Simulation summary

Co-Pt-Pd compound CoPt2Pd2 [I4/mmm], under an applied pressure of 15 GPa
functional: PBEsol+DMFT
calculated bandgap energy: 0.0 eV

Ir-Co-Ni compound Ir2Co7Ni [P3m1], under an applied pressure of 10 GPa
functional: r²SCAN-L
DOS within ~0.2 eV of E_F: 0.928 states/eV per atom
electron spin polarization in an energy window around E_F: -27.59 %
maximum site-projected spin moment: 1.725 Bohr magnetons

Rh-Co-Ni-Zn compound Rh4CoNiZn6 [I4/mmm]
functional: DFT-r2SCAN
DOS within ~0.4 eV of E_F: 0.550 states/eV per atom
electron spin polarization in an energy window around E_F: -17.73 %
maximum site-projected spin moment: 1.612 Bohr magnetons

Ta2PdS6 (tantalum palladium sulfide) [C2/m], biaxial ε_∥ = +1.5%, (001) plane
functional: HSE06+D3(BJ)
calculated smallest valence-to-conduction band gap at the same k-point: 0.877 eV

Ru-Cu-Al compound RuCu4Al5 [C2/m]
functional: MACE-MPA-0 (machine-learned potential)
bulk modulus B_0: 122 GPa

AsCa2Cs2Sb [P4mm]
functional: M06-2X
calculated smallest valence-to-conduction band gap at the same k-point: 3.982 eV

Nb-Pd-Ga compound Nb6PdGa [P-3]
functional: DFT-PBEsol
volume: 17 Å3/atom

Ca-Co-Ni compound Ca2CoNi3 [C2/m]
functional: DFT-HSE06
remark: doubtful: the cell isn't fully relaxed
DOS within ~0.4 eV of E_F: 0.299 states/eV per atom
electron spin polarization in an energy window around E_F: -0.78 %
maximum site-projected spin moment: 2.085 Bohr magnetons

D03 GaMn3, under an applied pressure of 4 GPa
functional: BEEF-vdW
remark: doubtful: it includes the strain energy of another functional's geometry
H − H(P63/mmc): -54.36 meV per atom

Hf3NiC (hafnium nickel carbide) [Cmcm]
functional: DFT-HSE06
DOS within ~0.2 eV of E_F: 0.453 states/eV per atom

CdSe (cadmium selenide) [R-3m]
functional: PBEsol+D3
harmonic average of the effective mass of holes over crystal directions: 0.200 m₀
lab value: CdSe (P63mc): hole mass = 0.6 m_e (density-of-states)

TiSe2 [P63mc]
functional: rev-vdW-DF2
calculated bandgap energy: 0.0 eV
lab value: TiSe2 (1T, normal state (1x1x1), P-3m1): band gap = 0.07 eV (300 K, earlier equilibrium experiments)

C7H6Cl4N2O2 [Cc]
functional: PBEsol+D3
calculated smallest valence-to-conduction band gap at the same k-point: 2.783 eV

ZrPtS4 (zirconium platinum sulfide) [P2/m]
functional: GLLB-SC
electron effective mass m*: 0.45 m₀

Y3Co4As4 (yttrium cobalt arsenide) [Immm]
functional: DFT-r2SCAN
volume: 17 Å3/atom

ordered GaSe0.5S0.5 [P2/m], +1% uniaxial strain parallel to [010]
functional: AK13
harmonic average of the effective mass of holes over crystal directions: 0.804 m₀